Simulation summary

Sr8IrAu2 (C2/m), 197Au Mössbauer spectrum; r2SCAN+rVV10; quadrupole splitting ΔEQ of Au: -0.46 mm/s; gold electric field gradient (Vzz): -4.29 ×10²¹ V/m²; EFG asymmetry (Au): 0.26
BaTi4O9 (barium tetratitanate) (Pmmn, orthorhombic), substitutional Cl impurity at the O site (ClO), lattice site 4e (0.25, 0.6, 0.94), growth environment where the defect forms most readily; r2SCAN with HSE06 band edges (remark: further charges may be stable); formation energy E_f of the defect with charge +1 for a Fermi level at the top of the valence band: -1.62 eV
ZnAuPtY (R3m, rhombohedral), recoil-free γ-ray resonance absorption by gold-197; DFT (r2SCAN); quadrupole splitting ΔEQ of Au: 1.83 mm/s; gold electric field gradient (Vzz): 17.2 ×10²¹ V/m²; EFG asymmetry (Au): 0.00
CdSiP2 (cadmium silicon phosphide) (I-42d, tetragonal), missing Cd atom (VCd); r2SCAN with HSE06 band edges; no. of unpaired electrons for defect charge 0: 0.00
ZrIrAs (Imm2), 193Ir Mössbauer spectrum; DFT (r2SCAN); quadrupole splitting ΔEQ of Ir: 1.63 mm/s; iridium electric field gradient (Vzz): 10.5 ×10²¹ V/m²; EFG asymmetry (Ir): 0.27
FePt (iron platinum) (Pmma, orthorhombic); r2SCAN+SOC; MCA constant: 3.85 MJ/m³; MAE: 0.67 meV per magnetic atom; anisotropy field: 6.4 T; magnetic hardness parameter κ: 1.46; theoretical maximum energy product: 454 kJ/m³; vs experimental value: FePt (L1_0, P4/mmm): magnetic anisotropy constant 7 MJ/m³ (K1)
CrNbB3 (Cmcm, orthorhombic); r2SCAN+SOC; orbital magnetic moment of chromium with spins along [0 0.17 1]: -0.004 Bohr magnetons; orbital magnetic moment of chromium with spins along [0 −0.16 1]: -0.003 Bohr magnetons
γ-Ag2WO4 (Fd-3m), on the r2SCAN structure; G0W0 and the Bethe-Salpeter equation, for the lowest exciton, which may be dark or indirect; calculated optical band gap energy: 3.38 eV; vs experimental value: band gap 3.21 eV (powder, diffuse reflectance)
Cr3ZrGe2 (P63/mmc, hexagonal); r2SCAN+SOC; MCA constant: 0.34 MJ/m³; MAE: 0.066 meV per magnetic atom; anisotropy field: 3.4 T; magnetic hardness parameter κ: 2.63; theoretical maximum energy product: 12 kJ/m³
AlHg2CuSe4 (I-4, tetragonal), neutral missing Al atom (VAl), Al-rich; r2SCAN+rVV10 (remark: ends as Cu on Al's site beside a vacancy of Cu); energy of formation: 3.0 eV
Mg2SiO4 (magnesium orthosilicate) (Cmc21, orthorhombic), neutral missing Si atom (VSi), Si-rich; DFT (r2SCAN); defect formation energy without geometry optimisation: 15.43 eV
C14H26Cl4Hg2N2O4P2S2 (P-1, triclinic); r2SCAN+rVV10; Hg quadrupolar coupling constant CQ (absolute value): 272 MHz; position of the highest-frequency peak in the mercury NQR spectrum: 144 MHz
PtRhSrGe2 (P4/nmm, tetragonal); DFT (r2SCAN); platinum electric field gradient (Vzz): -6.10 ×10²¹ V/m²; EFG asymmetry (Pt): 0.00
CaTi2S4 (C2/m); r2SCAN+SOC; orbital magnetic moment of titanium with spins along [−0.08 0 1]: -0.016 Bohr magnetons; orbital magnetic moment of titanium with spins along the b axis: -0.016 Bohr magnetons
YMgPt2 (P4/mmm); DFT (r2SCAN); platinum electric field gradient (Vzz): -14.9 ×10²¹ V/m²; EFG asymmetry (Pt): 0.15
IrZr2Ge2 (C2/m, monoclinic), recoil-free γ-ray resonance absorption by iridium-193; DFT (r2SCAN); quadrupole splitting ΔEQ of Ir: 2.28 mm/s; iridium electric field gradient (Vzz): 13.8 ×10²¹ V/m²; EFG asymmetry (Ir): 0.67
InGeO3 (P-31m, trigonal), substitutional Cl impurity at the O site (ClO), at the defect's most favorable μ limit; r2SCAN with HSE06 band edges; formation energy (EF = Eg/2): 0.42 eV
PaMgRb2S4 (P2/m, monoclinic); r2SCAN+rVV10; m(Pa): 0.92 Bohr magnetons
PtAu3Sn6 (P21/c); DFT (r2SCAN); platinum electric field gradient (Vzz): 10.7 ×10²¹ V/m²; EFG asymmetry (Pt): 0.26
RuBa3O7 (P4/mbm, tetragonal), (101) surface plane, terminated by O over BaRuO and, on the other side, terminated by O over BaO; DFT (r2SCAN); averaged surface energy E_surf: 0.42 J m-2; average tensile surface stress (τ11 + τ22)/2: 0.0 N/m
Pd6PtAg (Fm-3m); DFT (r2SCAN); yellowness (b*): 3
MnZr2 (C2/m, monoclinic); DFT (r2SCAN) (remark: With all its spins parallel, the crystal lies 10 meV per spin above this order in r2SCAN, which is far less than in the model. So its spins don't follow the model, and none of these values can be relied on); antiferromagnetic transition temperature: 417 K; maximum magnon velocity v_max: 20 km s⁻¹; magnon velocity (minimum): 14 km s⁻¹
ordered Hf0.5Ti0.5FeIrAl (P-4m2, tetragonal), recoil-free γ-ray resonance absorption by iridium-193; DFT (r2SCAN); quadrupole splitting ΔEQ of Ir: 0.12 mm/s; iridium electric field gradient (Vzz): 0.74 ×10²¹ V/m²; EFG asymmetry (Ir): 0.45
AgPdF6 (P-1); DFT (r2SCAN); effective mass of electrons (28° from the normal to the a–c plane): 8.3 m0; me* (11° from [111]): 12 m0; me* (28° from [11−1]): 18 m0